{"compound": "Ag1 Cu1", "space_group": "P4/mmm, no. 123", "method": "GGA-PBEsol", "remark": "without LO-TO splitting", "highest-frequency Γ mode without LO–TO splitting [1/cm]": 213}
{"compound": "Fe1 Mn1", "space_group": "P4/mmm, no. 123", "system": "-4.5% biaxial strain in the (100) plane, other dimensions held", "method": "DFT-LDA", "remark": "doubtful; without LO-TO splitting", "highest-frequency Γ mode without LO–TO splitting [1/cm]": 261}
{"compound": "Al1 Cu1 S1 Se1", "space_group": "R3m, no. 160", "method": "PBEsol+D3(BJ)", "remark": "without LO-TO splitting", "highest-frequency Γ mode without LO–TO splitting [1/cm]": 540}
{"compound": "Mo1 Si6 W2", "space_group": "C222, no. 21", "method": "GGA-PBE", "remark": "without LO-TO splitting", "highest-frequency Γ mode without LO–TO splitting [1/cm]": 412}
{"compound": "As1 Ga6 P5", "space_group": "C222, no. 21", "method": "PET-OMAD-S (machine-learned potential)", "remark": "without LO-TO splitting", "highest-frequency Γ mode without LO–TO splitting [1/cm]": 368}
{"compound": "CsCl-type ScRu", "system": "-2.4% uniaxial strain along [001]", "method": "GGA-PBE", "remark": "without LO-TO splitting", "highest-frequency Γ mode without LO–TO splitting [1/cm]": 214}
{"compound": "hexagonal boron nitride", "system": "-0.8% uniaxial strain along [0001]", "method": "rev-vdW-DF2", "remark": "without LO-TO splitting", "highest-frequency Γ mode without LO–TO splitting [1/cm]": 1346, "lab value": "unstrained BN (hexagonal, P63/mmc): highest zone-centre phonon = 1370 cm⁻¹ (Lorentz oscillator parameters from literature infrared data)"}
{"compound": "Ge6 Pb1 Si5", "space_group": "P3m1, no. 156", "method": "PET-OMat-S (machine-learned potential)", "remark": "without LO-TO splitting", "highest-frequency Γ mode without LO–TO splitting [1/cm]": 390}
{"compound": "half-Heusler YNiBi", "space_group": "F-43m", "method": "GGA-PBE", "remark": "without LO-TO splitting", "highest-frequency Γ mode without LO–TO splitting [1/cm]": 176}
{"compound": "C3 Sn5", "space_group": "P4̄3m, no. 215", "method": "GGA-PBEsol", "remark": "without LO-TO splitting", "highest-frequency Γ mode without LO–TO splitting [1/cm]": 475}
{"compound": "Co1 Fe1 Mn2 Ti2 V2", "space_group": "P4mm, no. 99", "method": "SevenNet-0 (machine-learned potential)", "remark": "without LO-TO splitting", "highest-frequency Γ mode without LO–TO splitting [1/cm]": 325}
{"compound": "zinc oxide (ZnO)", "system": "+1% uniaxial strain along [0001], other dimensions held", "method": "GGA-PBE", "remark": "without LO-TO splitting", "highest-frequency Γ mode without LO–TO splitting [1/cm]": 504, "lab value": "ZnO (P63mc): highest zone-centre phonon = 552 cm⁻¹ (the silent B1 mode, at 10 K, by inelastic neutron scattering, on a single crystal)"}
{"compound": "Ag1 Br1 Cl3 Li3", "space_group": "I4mm, no. 107", "system": "+1% uniaxial strain along [110]", "method": "GGA-PBE", "remark": "without LO-TO splitting", "highest-frequency Γ mode without LO–TO splitting [1/cm]": 284}
{"compound": "Hg2 S1 Te1", "space_group": "P3m1, no. 156", "system": "-2% uniaxial strain along [0001]", "method": "Stillinger-Weber (force field)", "remark": "without LO-TO splitting", "highest-frequency Γ mode without LO–TO splitting [1/cm]": 330}
{"compound": "SnGeSi2S8", "space_group": "Pmmm", "method": "MACE-MPA-0 (machine-learned potential)", "remark": "without LO-TO splitting", "highest-frequency Γ mode without LO–TO splitting [1/cm]": 360}
{"compound": "niobium disulfide (NbS₂)", "space_group": "P3̄m1, no. 164", "method": "optB88-vdW", "remark": "without LO-TO splitting", "highest-frequency Γ mode without LO–TO splitting [1/cm]": 387, "lab value": "NbS2 (3-layer polytype, R3m): highest zone-centre phonon = 450 cm⁻¹ (Raman spectroscopy)"}